First-principles data

Compound; Space group; Case; Functional; Remark; Result; measured
MgSnGe2O7; C2; -; r2SCAN; -; volume 12.2 Å^3/atom; -
ordered TaSi0.5Ge0.5; Pmmm; -; PET-MAD-S 1.6 (machine-learned potential); -; lowest optical phonon frequency at Γ (imaginary shown as negative) -110.1 cm^-1; -
BaSrHf2O6; P4/mmm; +1.2% shear strain between [110] and [001]; PET-OMat-S (machine-learned potential); -; "strain energy 0.552 meV per atom; shear stress τ 1.013 GPa"; -
Ba2PbHfO6; P4/mmm; -; r2SCAN; -; electron effective mass m* 0.18 mₑ; -
Hf2N2O; Imm2; -; PBE; -; E_f -1.97 eV/atom; -
InBP2; R3m; -; PET-OMAD-S (machine-learned potential); without LO-TO splitting; maximum zone-center phonon frequency (no LO-TO splitting) 700 cm^-1; -
Mn2Co4GaSn; R-3m; -; r2SCAN; doubtful: it includes the strain energy of another functional's geometry; E_f -0.18 eV/atom; -
Cd2ZnS3; Imm2; -; PBEsol; -; bulk modulus K 67 GPa; -
AuMg; P63/mmc; -; PET-OMat-S (machine-learned potential); -; E_f -0.47 eV/atom; -
Na3ScAs2; Cmmm; at 4 GPa; PBE; -; volume 26.8 Å^3/atom; -
Nb2W3C2N3; P-6m2; -2% biaxial strain parallel to (0001); PBEsol; -; near-Fermi-level density of states (DOS, window half-width ≈ 0.2 eV) 0.288 states/eV per atom; -
MgCdZn2O4; Pm; -; SevenNet-l3i5 (machine-learned potential); without LO-TO splitting; maximum zone-center phonon frequency (no LO-TO splitting) 530 cm^-1; -
anatase hafnium dioxide; I41/amd; -; LDA (VWN); doubtful: it includes the strain energy of another functional's geometry; energy difference ΔE with respect to the fluorite structure 11.79 meV per atom; -
alpha-elemental tin; Fd-3m; -; LAK; -; volume 38.0 Å^3/atom; volume 34.19 Å³/atom (diffraction)
Ga2NAs; Cm; -1% biaxial strain parallel to (001); r2SCAN; -; volume 16.3 Å^3/atom; -
InGaSe3; R-3; -; PBE; -; lowest optical phonon frequency at Γ (imaginary shown as negative) 45.03 cm^-1; -
GaSbSeTe2; -; 2D slab; r2SCAN; doubtful; electron affinity 4.56 eV; -
Al4PAs2Sb; R3m; -; PBEsol; -; bulk modulus K 69 GPa; -
PdPt2Ni; Pmmm; -; LDA; doubtful; volume 13.5 Å^3/atom; -
LiPb2O6I; Fm-3m; -; TPSS; -; electron effective mass m* 0.83 mₑ; -
Sr2GeCrO6; P-3m1; -; PBEsol; -; E_f -2.26 eV/atom; -
CoNiSi4; R-3m; uniaxial [0001] strain of -1.5%; PW91; -; "near-Fermi-level density of states (DOS, window half-width ≈ 0.2 eV) 0.202 states/eV per atom; strain energy 2.163 meV per atom; tension-positive uniaxial stress -3.723 GPa"; -
YBaCuCrO5; P4mm; -; PBEsol; -; "near-Fermi-level density of states (DOS, window half-width ≈ 0.2 eV) 0.303 states/eV per atom; spin polarization near the Fermi level 79.04 %; max. atomic spin moment m_s 2.473 μ_B"; -
CuPt-ordered InAlP2; R3m; -; HSE06@PBE; -; computed energy band gap 2.09 eV; Al0.5In0.5P (alloy, F-43m): smallest direct gap 2.61 eV (film, 6e+17 carriers per cm³, p-type cladding layer in laser structure, photoreflectance)